According to DFT-HSE06, the lithium copper molybdenum oxide LiCuMoO₄ (I4̄, No. 82) has a calculated minimum direct band gap of 3.03 eV. According to DFT-HSE06, the thallium indium bromide TlInBr₂ (Pmmn, No. 59) has a calculated minimum direct band gap of 2.18 eV. At the DFT-HSE06 level, the lithium radium chloride LiRaCl₃ (Pm3̄m, No. 221) shows a calculated minimum direct band gap of 6.00 eV. At the DFT-r2SCAN level, the sodium gold arsenide Na₂AuAs (Cmcm, No. 63) shows a calculated minimum direct band gap of 0.59 eV. At the r2SCAN+rVV10 level, Sr₂Mg₂P₂Te (R3̄m, No. 166) shows a calculated minimum direct band gap of 2.41 eV. According to DFT-HSE06, the palladium hafnium telluride PdHfTe₂ (P3m1, No. 156) has a calculated minimum direct band gap of 1.29 eV. At the DFT-HSE06 level, the cesium sodium bismuth selenide Cs₄NaBiSe (R3m, No. 160) shows a calculated minimum direct band gap of 0.95 eV and a crystal density of 4.12 g/cm3. At the DFT-HSE06 level, Cr₄Se₃S₃ (R3, No. 146) shows a calculated minimum direct band gap of 1.12 eV. At the DFT-HSE06 level, Sr2NF (R-3m) shows a calculated minimum direct band gap of 2.77 eV. According to r2SCAN+rVV10, KNbOBr₄ (C2, No. 5) (no spin) has a calculated minimum direct band gap of 2.11 eV. According to DFT-HSE06, the cesium zinc arsenide CsZnAs (P6₃/mmc, No. 194) has a calculated minimum direct band gap of 1.15 eV. According to DFT-HSE06, orthorhombic As₂O₅ has a calculated minimum direct band gap of 3.94 eV. At the r2SCAN+U level, the chromium molybdenum fluoride CrMoF₆ (R3̄, No. 148) shows a calculated minimum direct band gap of 3.82 eV. According to DFT-HSE06, the cesium platinum bromide CsPtBr₃ (C2/m, No. 12) has a calculated minimum direct band gap of 2.88 eV. At the DFT-HSE06 level, BPO4 (P2/c) shows a calculated minimum direct band gap of 9.38 eV. According to B3LYP, TaO(PO₄) (Cc, No. 9) has a calculated minimum direct band gap of 5.61 eV and a crystal density of 5.21 g/cm3. At the DFT-HSE06 level, Cr₂SeSBr₂ (Pmm2, No. 25) shows a calculated minimum direct band gap of 1.36 eV. Measurements on RbI (rocksalt, Fm-3m) find a band gap of 6.1 eV. According to DFT-HSE06, B2 RbI has a calculated minimum direct band gap of 4.83 eV. As measured, SbSBr (Pnma) has a band gap of 2.2 eV and a density of 4.94 g/cm³ (298 K, X-ray). At the HSE06+D3 level, SbSBr (C2/m, No. 12) shows a calculated minimum direct band gap of 2.24 eV, a crystal density of 5.08 g/cm3 and a decomposition energy ΔEd (compound minus competing phases) of 20 meV/atom. According to DFT-HSE06, LiAl(TeO₃)₂ (P3m1, No. 156) has a calculated minimum direct band gap of 5.63 eV. According to DFT-HSE06, Ca₄BiO(BO₃)₃ (Cm, No. 8) has a calculated minimum direct band gap of 4.83 eV. At the DFT-HSE06 level, Hg₂ZnI₂Br₄ (C222, No. 21) shows a calculated minimum direct band gap of 2.62 eV. According to DFT-HSE06, TlSe-type InGaSe2 (I4/mcm) has a calculated minimum direct band gap of 0.17 eV. At the DFT-HSE06 level, the sodium palladium arsenide Na₂PdAs₂ (Cmcm, No. 63) shows a calculated minimum direct band gap of 1.05 eV.